C5H5NICl (P-1): theory against experiment

### Volume
| source | value | notes |
|---|---|---|
| r2SCAN+rVV10 | 13.51 Å³/atom | calculated |
| lab | 14.42 Å³/atom | 295 K, diffraction |
| lab | 14.76 Å³/atom | 295 K, diffraction |